Computed values

We ran hybrid DFT (HSE06) on CrAu8(110) surface (space group I4/mmm, tetragonal) (12.2 Å film) (remark: doubtful: it includes the strain energy of another functional's geometry) and found that its γ_surf is 0.91 J m-2.
When cubic barium disilicide(001) surface (11.7 Å film) is calculated with hybrid DFT (HSE06) (remark: doubtful: it includes the strain energy of another functional's geometry), the γ_surf is 0.80 J m-2.
When CaAl2Si2-type BaMg2As2(11-20) surface (6.7 Å film) is calculated with DFT (LDA), the calculated direct band gap is 0.930 eV.
We ran HSEsol on Hf3CP (space group Cmcm) and found that its average DOS within approximately ±0.4 eV of the Fermi level is 0.295 states/eV per atom.
We ran hybrid DFT (HSE06) on Hg_Al in Ga2AlAsSe3 (space group Cm, monoclinic) (1 in 6) and found that its calculated energy gap between occupied and unoccupied states is 0.000 eV.
We ran r2SCAN+SOC on the (10-10) surface of PdAu3Cu2In3 (space group P-62m) (6.6 Å film) and found that its WF is 4.73 eV.
We ran DFT (r2SCAN) on Cr5Fe3(010) surface (space group Cmmm, orthorhombic) (5.9 Å film) (remark: doubtful) and found that its average DOS within approximately ±0.2 eV of the Fermi level is 0.805 states/eV per atom, its degree of spin polarisation around E_F is -32.60 % and its highest spin moment of any atom is 3.078 Bohr magnetons.
When Ta2NbP(010) surface (space group Cmcm, orthorhombic) (14.4 Å film) is calculated with hybrid DFT (HSE06), the average DOS within approximately ±0.2 eV of the Fermi level is 0.503 states/eV per atom.
When Hf_La in La2Ir2Cu (space group C2/m, monoclinic) (1 in 12) is calculated with DFT (r2SCAN), the energy of substitution is 0.43 eV.
We ran DFT (PBEsol) on Pb_Sn in HfZrSn (space group P4/nmm, tetragonal) (1 in 8) and found that its energy of substitution is 0.83 eV.
When Pd6Au2Ag (space group C2/m, monoclinic) is calculated with N12, the average DOS within approximately ±0.4 eV of the Fermi level is 1.269 states/eV per atom.
When Sr2Mg2ZnCu3Si4 (space group Cm, monoclinic) is calculated with AM05, the average DOS within approximately ±0.4 eV of the Fermi level is 0.368 states/eV per atom.
When Y_Ca in Sr2CaTaO6 (space group P2_1/c, monoclinic) (1 in 4) is calculated with DFT (r2SCAN), the cell length a is 5.806 Å, the unit-cell parameter b is 5.940 Å, the unit-cell parameter c is 10.11 Å, the avg. dopant–NN distance (6 neighbors) is 2.249 Å and the change in average atomic volume is -0.470 %.
When In_Al (site 1 of 3) in MnAl6 (space group Cmcm, orthorhombic) (1 in 24) is calculated with TM, the average DOS within approximately ±0.4 eV of the Fermi level is 0.349 states/eV per atom.
When Pd substituting for Zr in ZrV2O7 (space group Pa-3) (1 in 4) is calculated with r2SCAN+D3(BJ), the energy of substitution is 11.20 eV.
We ran DFT (r2SCAN) on Co2CuAl3 (space group P4/mmm, tetragonal) and found that its isotropic shear modulus μ (Hill approximation) is 108.0 GPa, its Hill Young's modulus E_H is 268.3 GPa, its elastic tensor component C11 is 294.0 GPa, its elastic tensor component C12 is 114.5 GPa, its elastic tensor component C13 is 128.4 GPa and its elastic tensor component C33 is 234.4 GPa.
We ran Stillinger-Weber (force field) on zinc(II) selenide (ZnSe) (space group Cmc2_1, orthorhombic) and found that its isotropic shear modulus μ (Hill approximation) is 27.03 GPa, its Hill Young's modulus E_H is 70.91 GPa, its polycrystalline Poisson's ratio ν (Hill average) is 0.311, its polycrystalline longitudinal sound velocity is 4.331 km s⁻¹, its isotropic aggregate V_S is 2.266 km s⁻¹ and its θ_D from the mean sound velocity is 266.3 K. Measurements on ZnSe (F-43m) find a shear modulus of 29.1 GPa, a longitudinal speed of sound of 4.37 km/s, a transverse speed of sound of 2.46 km/s and a Debye temperature of 289 K (calorimetric, low-temperature heat capacity). Measurements on ZnSe (sphalerite, F-43m) find a Poisson's ratio of 0.28 (CVD material). Measurements on ZnSe (zincblende, F-43m) find a Young's modulus of 67 GPa.
We ran DFT (r2SCAN) on Cs4RbNaAs2 (space group Amm2, orthorhombic) and found that its calculated band-gap energy is 0.20 eV.
When Pt_Ag in Ca2AgIn (space group Fm-3m, cubic) (1 in 8) is calculated with PET-OMAD-S (machine-learned potential), the energy of substitution is -0.81 eV.
When N_C× in Hf3C2N (space group P-3m1, trigonal) (54-atom cell) is calculated with r2SCAN+SOC, the average DOS within approximately ±0.4 eV of the Fermi level is 0.159 states/eV per atom.
When Ca2CuO3 (space group Immm) is calculated with MACE-MPA-0 (machine-learned potential), the volume per atom is 12.9 Å^3/atom. In experiments on it, the volume is 12.56 Å³/atom (diffraction).
We ran HSE06+D3(BJ) on Bi_Sn in SnTiNb2S8 (space group C2, monoclinic) (1 in 4) (remark: doubtful: the cells may differ in a second way, such as a distortion that only some of them made, so their differences needn't come from the stated change) and found that its average DOS within approximately ±0.4 eV of the Fermi level is 0.230 states/eV per atom.
When Ti3TaCoAl5(110) surface (space group P4mm, tetragonal) (5.9 Å film) is calculated with r2SCAN+rVV10 (remark: doubtful: it includes the strain energy of another functional's geometry), the γ_surf is 2.21 J m-2.
We ran hybrid DFT (HSE06) on SrRh2Zn2(100) surface (space group I4/mmm, tetragonal) (10.6 Å film) and found that its average DOS within approximately ±0.2 eV of the Fermi level is 0.350 states/eV per atom.